{"formula": "CoFe2GeO6", "sg": "R3", "xc": "r2SCAN+U", "computed Eg [eV]": 1.6}
{"formula": "dicopper sulfate (Cu2SO4)", "sg": "Fddd, orthorhombic", "xc": "HSE06", "computed Eg [eV]": 3.1}
{"formula": "Tl2MnF6", "sg": "F-43m, cubic", "xc": "r2SCAN+U", "computed Eg [eV]": 1.3}
{"formula": "Li2CuAlP2", "sg": "P-4m2, tetragonal", "xc": "HSE06", "computed Eg [eV]": 1.5}
{"formula": "Zn2SnGeN4", "sg": "Pmn2_1, orthorhombic", "xc": "HSE06", "computed Eg [eV]": 1.9}
{"formula": "YTh2SiN5", "sg": "P4/ncc, tetragonal", "xc": "DD-r2SCANH with spin-orbit coupling", "computed Eg [eV]": 3.2}
{"formula": "iodine(I) bromide (IBr)", "sg": "Cmcm, orthorhombic", "xc": "HSE06", "computed Eg [eV]": 2.1}
{"formula": "La2AgInSe3S2", "sg": "Cmc21", "xc": "HSE06", "computed Eg [eV]": 1.0}
{"formula": "Al2SbAsO6", "sg": "R3, rhombohedral", "xc": "HSE06", "computed Eg [eV]": 4.5}
{"formula": "BeB2O4", "sg": "I-4, tetragonal", "xc": "DD-r2SCANH", "computed Eg [eV]": 10.9}
{"formula": "MnNbBr6", "sg": "P-31m, trigonal", "xc": "r2SCAN+U+rVV10", "computed Eg [eV]": 0.4}
{"formula": "magnesium silicon arsenide (MgSiAs2)", "sg": "C222, orthorhombic", "xc": "GW (G₀W₀@r2SCAN)", "computed Eg [eV]": 1.9, "lab value": "MgSiAs2 (I-42d): optical gap 1.83 eV (at an unstated temperature)"}
{"formula": "matlockite-type calcium chlorofluoride", "xc": "r2SCAN", "computed Eg [eV]": 6.3}
{"formula": "double perovskite Pb2MgTeO6", "sg": "R-3, rhombohedral", "xc": "HSE06", "computed Eg [eV]": 4.2}
{"formula": "Ba2LuWO6", "sg": "Fm-3m, cubic", "xc": "HSE06", "computed Eg [eV]": 0.5}
{"formula": "Ba2CaWH6", "sg": "Fm-3m, cubic", "xc": "r2SCAN", "computed Eg [eV]": 0.5}
{"formula": "Rh2Ge", "sg": "Pnma, orthorhombic", "xc": "PBE", "computed Eg [eV]": 0.0}
{"formula": "TiTaTe4", "sg": "P6_3/mmc, hexagonal", "xc": "r2SCAN+rVV10", "computed Eg [eV]": 0.0}
{"formula": "PtSnS", "sg": "Pca2_1, orthorhombic", "xc": "HSE06", "computed Eg [eV]": 1.0}
{"formula": "Zn2VN3", "sg": "Cmc2_1, orthorhombic", "xc": "DD-r2SCANH with spin-orbit coupling", "computed Eg [eV]": 2.3, "lab value": "Zn2VN3 (alloy, P63mc): band gap 2.15 eV (film, optical transmittance edge)"}
{"formula": "platinous bromide (PtBr2)", "sg": "R-3m, rhombohedral", "xc": "HSE06+D3", "computed Eg [eV]": 2.6}
{"formula": "BaIrGe3", "sg": "I4mm, tetragonal", "xc": "r2SCAN", "computed Eg [eV]": 0.0}
{"formula": "Cs2HgSnPo4", "sg": "I-42m, tetragonal", "xc": "HSE06", "computed Eg [eV]": 0.9}
{"formula": "copper(II) cyanamide (CuCN2)", "sg": "Cmcm, orthorhombic", "xc": "HSE06", "computed Eg [eV]": 0.0}